Computed values

When trigonal MgHgO2 in No. 156 is calculated with MACE-MPA-0 (machine-learned potential), the average volume per atom is 15.0 Å³ per atom. When TiSe in P63/mmc (+2.4% biaxial strain in the (0001) plane) is calculated with rev-vdW-DF2, the average volume per atom is 17.5 Å³ per atom. In the lab, unstrained TiSe (P63/mmc) shows a volume of 17.06 Å³/atom (diffraction). When TiSiS2 in Pmm2 is calculated with LDA, the lowest ω_opt(Γ) (< 0 if imaginary) is 121.1 1/cm. When tetragonal vanadium(II) fluoride in No. 136 is calculated with HSE03, the magnetization M is 1.00 μ_B/atom.